Calculated properties

| Compound | Symmetry | System | Theory | Remark | Result | expt. |
|---|---|---|---|---|---|---|
| zinc-blende InN | - | N-site O (O_N), 1/16 substitution | DFT-r2SCAN | - | substitution energy E_sub -2.6 eV | - |
| BaMgC2O6 | R-3m | (11-20) surface, 10.1 Å film | DFT-r2SCAN | - | conduction band minimum below the vacuum level 2.4 eV | - |
| ZnTe | - | film with its surfaces parallel to the (10-10) planes, slab thickness of about 7 Å | DFT-PBEsol | - | ionisation energy 5.2 eV | - |
| W4S7Se | P3m1 | S-site I (I_S) (site 1 of 7), 1/28 substitution | MACE-MPA-0+D3(BJ) (machine-learned potential) | - | substitution energy E_sub 1.7 eV | - |
| TaNbW2Si8(010) surface | Cmm2 | 8.0 Å thick film | PET-OMat-S (machine-learned potential) | - | surface energy σ 2.1 J/m² | - |
| orthorhombic InS | - | - | DFT (LDA) | doubtful | calculated widest gap in the density of states around EF 1.093 eV; calculated HOMO-LUMO gap 1.093 eV | band gap 1.9 eV (single crystal, 300 K, optical measurements) |
| Sn3GeO8 | P2/m | neutral O-site vacancy (V_O) (site 2 of 4), 24 atoms per supercell, pure elements as reference | SevenNet-l3i5+D3(BJ) (machine-learned potential) | - | energy of formation 4.1 eV | - |
| ScInN2 | R-3m | In-site Ti (Ti_In), biaxially strained by +1.6% in the (0001) plane ({111} in cubic notation), 25% replaced by titanium | DFT-PBEsol | - | calculated widest gap in the density of states around EF 0.794 eV; calculated HOMO-LUMO gap 0.000 eV | - |